Crystal  Symmetry  System  lab value  Functional  Remark  Result
trigonal AuCuSnBi  P3m1  -  -  GGA-PBE  -  length of lattice vector a 4.445 Å; c 5.372 Å; density 10.62 g/cm3; average distance from each atom to its closest neighbor 2.738 Å; shortest interatomic distance d_min 2.627 Å
orthorhombic Y4InN5  Immm  -  -  GGA-PBEsol  -  length of lattice vector a 3.412 Å; b-axis length 4.831 Å; c 16.89 Å; density 6.446 g/cm3; average distance from each atom to its closest neighbor 2.390 Å; shortest interatomic distance d_min 2.375 Å
baddeleyite-type NbNO  P21/c  F_O, 1 of 8 replaced  -  GGA-PBEsol  -  length of lattice vector a 4.955 Å; b-axis length 5.029 Å; c 5.185 Å; average of the 3 shortest interatomic distances from the doping site 2.173 Å; change in cell volume per atom 0.525 %
rhombohedral Na4TlCl4Br  R-3m  -  -  GGA-PBEsol  -  length of lattice vector a 4.071 Å; c 51.20 Å
SbTaSe4  -  freestanding sheet  -  GGA-PBEsol  -  length of lattice vector a 3.508 Å; b-axis length 6.606 Å; average distance from each atom to its closest neighbor 2.602 Å; z_max − z_min of the atomic positions 3.379 Å; average distance from Sb to its 6 nearest neighbors 2.837 Å
rock salt titanium(III) nitride  Fm-3m  O_N, O doping level: 3.7%  -  GGA-PBE  -  length of lattice vector a 4.250 Å; average of the 6 shortest interatomic distances from the doping site 2.218 Å; change in cell volume per atom 0.176 %
orthorhombic Sc2InN3  Immm  Al_Sc, 1 of 10 replaced  -  GGA-PBEsol  -  length of lattice vector a 3.198 Å; b-axis length 4.506 Å; c 9.528 Å; average of the 6 shortest interatomic distances from the doping site 2.153 Å; change in cell volume per atom -1.448 %
Ti3GeO8  P2/m  -  -  GGA-PBE  -  length of lattice vector a 4.611 Å; b-axis length 2.944 Å; c 9.230 Å
monoclinic PdNi3Si4  Pm  -  -  GGA-PBE  -  length of lattice vector a 5.311 Å; b-axis length 3.371 Å; c 5.789 Å; β angle of the conventional unit cell 90.27 degrees
trigonal Ag2F (disilver monofluoride)  P-3m1  -  a = 2.99, c = 5.71 Å (CdI2 type (C6))  DFT-LDA  -  length of lattice vector a 2.889 Å; c 5.685 Å
tetragonal CrNbO4 (chromium orthoniobate)  I-4m2  -  -  GGA-PBEsol  -  length of lattice vector a 3.873 Å; c 9.449 Å; density 4.894 g/cm3; average distance from each atom to its closest neighbor 1.974 Å; shortest interatomic distance d_min 1.974 Å
monoclinic In2GaAlO6  Cm  -  -  GGA-PBEsol  doubtful  length of lattice vector a 12.17 Å
rhombohedral MgSiTe3  R3m  -  -  rVV10  -  length of lattice vector a 3.985 Å; c 31.07 Å
trigonal TiMo3CN3  P3m1  P_C, 1 of 4 replaced  -  GGA-PBEsol  -  length of lattice vector a 2.879 Å; c 11.26 Å; average of the 6 shortest interatomic distances from the doping site 2.294 Å; change in cell volume per atom 2.738 %
B20 cobalt monosilicide  -  Fe_Co, Fe doping level: 25%  -  GGA-PBEsol  -  length of lattice vector a 4.395 Å; average of the 13 shortest interatomic distances from the doping site 2.517 Å; change in cell volume per atom 0.626 %
ilmenite sodium metabismuthate  -  -  a = 5.56, c = 16.02 Å (diffraction)  r2SCAN meta-GGA  -  length of lattice vector a 5.595 Å; c 15.85 Å
C54 titanium digermanide  Fddd  -  a = 8.618, b = 5.037, c = 8.796 Å (powder XRD, on the paper's own axes), density 6.69 g/cm³ (TiSi2 type, X-ray)  GGA-PBEsol  -  length of lattice vector a 4.992 Å; b-axis length 8.526 Å; c 8.732 Å; density 6.904 g/cm3; average distance from each atom to its closest neighbor 2.609 Å; shortest interatomic distance d_min 2.609 Å
rhombohedral ordered InP0.25As0.75  R3m  -  -  GGA-PBEsol  -  length of lattice vector a 4.271 Å; c 41.81 Å
Hf2CN  R-3m  Ti substituting for Hf, 25% Ti  -  GGA-PBEsol  -  length of lattice vector a 3.179 Å; c 15.50 Å; average of the 6 shortest interatomic distances from the doping site 2.197 Å; change in cell volume per atom -4.441 %
trigonal ordered In0.5Al0.5Sb  P3m1  Se_Sb (site 3 of 6), 1 of 18 replaced  -  GGA-PBEsol  -  length of lattice vector a 4.492 Å; c 21.89 Å; average of the 4 shortest interatomic distances from the doping site 2.747 Å; change in cell volume per atom 0.050 %
m-zirconium oxide  -  -  a = 5.151, b = 5.212, c = 5.317 Å (high-resolution neutron powder diffraction, on the paper's own axes), density 5.73 g/cm³ (monoclinic)  GGA-PBEsol  -  length of lattice vector a 5.128 Å; b-axis length 5.212 Å; c 5.295 Å; density 5.866 g/cm3; average distance from each atom to its closest neighbor 2.082 Å; β angle of the conventional unit cell 99.61 degrees
zinc-blende InP  F-43m  -  a = 5.868 Å (zincblende, 77 K), density 4.81 g/cm³ (cubic, 300 K)  GGA-PBEsol  -  length of lattice vector a 5.874 Å; density 4.779 g/cm3; average distance from each atom to its closest neighbor 2.543 Å; shortest interatomic distance d_min 2.543 Å
rhombohedral Sn4As3  R-3m  Si_As (site 1 of 2), 1 of 12 replaced  -  r2SCAN meta-GGA  -  length of lattice vector a 4.091 Å; c 36.39 Å; average of the 6 shortest interatomic distances from the doping site 2.809 Å; change in cell volume per atom -1.040 %
MgO (magnesium monoxide)  -  (110) thin film, thickness: approx. 12 Å  -  GGA-PBEsol  -  length of lattice vector a 2.977 Å; b-axis length 4.210 Å; average distance from each atom to its closest neighbor 2.052 Å; z_max − z_min of the atomic positions 10.35 Å
rhombohedral Hf2CH  R-3m  P_C, 1 of 7 replaced  -  GGA-PBEsol  -  length of lattice vector a 3.318 Å; c 15.65 Å; average of the 6 shortest interatomic distances from the doping site 2.440 Å; change in cell volume per atom 3.437 %
hexagonal trilithium phosphide  -  -  a = 4.273, c = 7.595 Å (Na3As type)  GGA-PBE  -  length of lattice vector a 4.226 Å; c 7.549 Å
Pd  Fm-3m  -  a = 3.89 Å (fcc, 298 K)  r2SCAN meta-GGA  -  length of lattice vector a 3.908 Å
Pb2CGe  R3m  -  -  GGA-PBE  -  length of lattice vector a 4.117 Å; c 21.33 Å
hexagonal WMoSe2Te2  P-6m2  Bi_Te, 1 of 8 replaced  -  rev-vdW-DF2  -  length of lattice vector a 3.390 Å; c 13.78 Å; average of the 3 shortest interatomic distances from the doping site 2.881 Å; change in cell volume per atom -0.086 %
Sn3SiGe4  P-43m  P substituting for Ge, 25% P  -  GGA-PBE  -  length of lattice vector a 6.037 Å; average of the 4 shortest interatomic distances from the doping site 2.602 Å; change in cell volume per atom -0.877 %
orthorhombic Si7C  Amm2  -  -  GGA-PBE  -  length of lattice vector a 3.663 Å; b-axis length 7.397 Å; c 10.43 Å
hexagonal Y4As2S3  P-6m2  Cd_Y (6-fold site), 1 of 12 replaced  -  r2SCAN meta-GGA  -  length of lattice vector a 8.290 Å; c 3.853 Å; average of the 6 shortest interatomic distances from the doping site 2.710 Å; change in cell volume per atom -0.402 %